LaOsAl4 (#51), +2.4% biaxial strain in the (010) plane, other dimensions held by DFT (r2SCAN) (remark: doubtful) → E(ε) − E(0) 12.97 meV/atom
Ir3Sn4 (#12), -3.6% uniaxial strain along [100] by DFT (r2SCAN) → density of states within about 0.2 eV of the Fermi energy 0.505 states/eV per atom, longitudinal stress in uniaxial tension (+) or compression (−) -5.242 GPa
Ti2ScN (#160) by RPA@PBEsol (remark: doubtful: it includes the strain energy of another functional's geometry) → E_f -0.87 eV/atom
Li7Au2 (#162) by SevenNet-l3i5 (machine-learned potential) → E_f -0.27 eV/atom
C16H10ZnN4O2 (#2), at 1 GPa by PBEsol+D3(BJ) → directional harmonic mean hole mass ⟨1/m_h*⟩⁻¹ 2.111 m₀
Lu3O (#193) by DFT (PBEsol) → density of states within about 0.2 eV of the Fermi energy 0.930 states/eV per atom
Mg3Nb6O11 (#164), -2.25% biaxial strain in the (0001) plane, other dimensions held by MN12-SX → calculated energy band gap 1.22 eV
Ga6N3As2Sb (#8) by optB88-vdW → calculated energy band gap 0.00 eV
Mn2Ga3 (#164), spins alternating (11-20) planes by DFT (PBEsol) → density of states within about 0.4 eV of the Fermi energy 0.896 states/eV per atom, maximum local spin moment 1.630 μ_B, energy relative to the FM-initialized state 99.29 meV per Mn atom
Mg3La3NiPd2 (#189), +2% biaxial strain in the (10-10) plane by hybrid DFT (HSE06) → calculated energy band gap 0.00 eV
Lu3NbO7 (#63) by DFT (r2SCAN) → directional harmonic mean hole mass ⟨1/m_h*⟩⁻¹ 3.188 m₀
Na3Ba3Sb2Bi (#189), +1.2% shear strain between [11-20] and [0001] by MVS → directional harmonic mean hole mass ⟨1/m_h*⟩⁻¹ 0.346 m₀
GaSCl (#38), +1.5% biaxial strain in the (001) plane by HSE12 → calculated energy band gap 4.14 eV
CsCuF6 (R-3) by r2SCAN+rVV10+SOC → V/N 15.5 A^3/atom
Rh4AuMg3 (I41/amd), at 7.5 GPa by DFT-LDA → density of states within about 0.4 eV of the Fermi energy 0.823 states/eV per atom
MoTe2 (P63mc) by MACE-MPA-0 (machine-learned potential) (remark: doubtful: it includes the strain energy of another functional's geometry) → E_f -0.15 eV/atom [experimental value: MoTe2 (P21/m): formation enthalpy -84 kJ/mol (powder, 298.15 K, quoted from O'Hare and Hope)]